Compound & Symmetry & Functional & Result & observed \\
\hline
calcite-type BCrO3 & - & r2SCAN+U & volume 9 Å^3/atom & volume = 8.59 Å³/atom (diffraction) \\
Mn8Sn5Ti3 & Pm-3m, #221 & r²SCAN & maximum magnetic moment on an individual atom 3.62 μ_B; saturation magnetization 1.00 T; magnitude of the spin polarization at the Fermi level 1 % & - \\